First-principles data

crystal, space group, case, theory, remark, result, measured
GaB2N2P, "Amm2, orthorhombic", -, PBE0, -, calculated minimum vertical band gap 2.342 eV, -
ZrGeO4, "P-4m2, tetragonal", -, LDA, -, volume per atom 10.2 Å³/atom, ZrGeO4 (I41/a): volume 10.41 Å³/atom (diffraction)
InGa5Al2Se8, "P3m1, trigonal", -3% (0001) biaxial strain, PBE+D3(BJ), -, volume per atom 24.1 Å³/atom, -
GaAl3N4, "P3m1, trigonal", +3% (0001) biaxial strain, revPBE+D3(BJ), -, hole effective mass (harmonic mean over directions) 0.634 m_e, -
GeSiO4, I-4, -, r²SCAN, -, volume per atom 15.3 Å³/atom, -
Ba3ZrTi2O9, Pmm2, +2.25% shear strain between [100] and [010], rigid-ion Morse (force field), doubtful, elastic strain energy 2.350 meV per atom; τ_shear 2.473 GPa, -
VCrCl6, -, "sheet, +3% biaxial strain in its plane", GGA-PBE, -, maximum atom-resolved spin moment 2.679 μ_B, -
HfZrTi2O8, I-4, -, revTPSS, -, volume per atom 10.7 Å³/atom, -